Calculated properties

Compound  Symmetry  System  experiment  Functional  Remark  Result
SrPbZr<sub>2</sub>O<sub>6</sub>  P4/mmm  -  -  PBEsol  -  enthalpy of formation -2.90 eV per atom
Hf<sub>2</sub>SnSiO<sub>8</sub>  P-1  +0.5% equibiaxial strain in (010)  -  PET-OMat-S+D3(BJ) (machine-learned potential)  -  strain energy 0.652 meV per atom; ⟨σ<sub>∥</sub>⟩ (tension positive) 1.826 GPa
cubic GaN  -  -  GaN (F-43m): Young's modulus = 293 GPa (film, Berkovich nanoindentation); GaN (hexagonal, P63mc): shear modulus = 121 GPa (Voigt average of measured single-crystal stiffnesses)  LDA  -  Voigt–Reuss–Hill shear modulus 111.9 GPa; E<sub>Hill</sub> 283.4 GPa
dhcp Al  P63/mmc  -  -  PBE  doubtful  average Fermi velocity 12.61 10⁵ m/s
EuBi3  P4/mmm  -0.75% biaxial strain in the (001) plane  -  PET-OMat-S (machine-learned potential)  -  average volume per atom 31.6 Å³ per atom
NaH4N3C3O4  P-1  +1% uniaxial strain along [001]  -  PET-MAD-S 1.6+D3(BJ) (machine-learned potential)  -  strain energy 0.252 meV per atom; uniaxial tensile stress (negative in compression) 0.818 GPa
cubic SrTiO<sub>3</sub>  Pm-3m  -  smallest direct gap = 3.77 eV (cubic perovskite, single crystal, 300 K, spectroscopic ellipsometry)  GW (G0W0@PBE)  -  computed E<sub>g</sub>^dir 3.736 eV
Ce<sub>2</sub>InO<sub>2</sub>  I4/mmm  -  -  PBE  -  computed bandgap energy 0.00 eV
pyrochlore Bi2Sn2O7  Fd-3m  -  -  PBE0  -  computed E<sub>g</sub>^dir 4.931 eV
Hg2BiBr  R-3m  -  -  PBE  -  enthalpy of formation -0.10 eV per atom
InGaP2  P3m1  at 6 GPa  Ga0.5In0.5P (alloy, F-43m) at ambient pressure: band gap = 1.98 eV  PBE0@PBE  -  computed E<sub>g</sub>^dir 2.210 eV
NaNbS<sub>2</sub>  P6<sub>3</sub>/mmc  -2.25% equibiaxial strain in (0001)  unstrained NaNbS2 (P63/mmc): a = 3.336, c = 14.52 Å  PBE  -  lattice parameter along the a axis 3.346 Å; cell parameter along the c axis 14.36 Å; mass per unit volume 4.294 g/cc; mean distance to the closest neighbouring atom 2.567 Å; shortest Na–neighbor distance in the first coordination shell 2.793 Å; largest Na–ligand distance in the first coordination shell 2.793 Å
TaTiPd<sub>2</sub>Si<sub>4</sub>  Pm  under 10 GPa  -  PBE  -  lattice parameter along the a axis 4.698 Å; b-axis lattice constant 3.702 Å; cell parameter along the c axis 6.586 Å; mass per unit volume 8.033 g/cc; mean distance to the closest neighbouring atom 2.456 Å; shortest Pd–neighbor distance in the first coordination shell 2.444 Å
Sr<sub>4</sub>Cd<sub>4</sub>Pb<sub>3</sub>Te<sub>3</sub>  Cm  -1.5% equibiaxial strain in (001)  -  PBE  -  near-Fermi-level density of states (DOS, window half-width ≈ 0.4 eV) 0.310 states/eV per atom; strain energy 1.948 meV per atom; ⟨σ<sub>∥</sub>⟩ (tension positive) -0.604 GPa
HfRhGe  P-62m  +3% equibiaxial strain in (10-10)  -  PET-OMat-S (machine-learned potential)  -  strain energy 22.00 meV per atom; ⟨σ<sub>∥</sub>⟩ (tension positive) 6.737 GPa
NaMgAs  P4/nmm  -1.5% biaxial strain in the (001) plane  -  r²SCAN+rVV10  -  strain energy 0.891 meV per atom; ⟨σ<sub>∥</sub>⟩ (tension positive) -1.124 GPa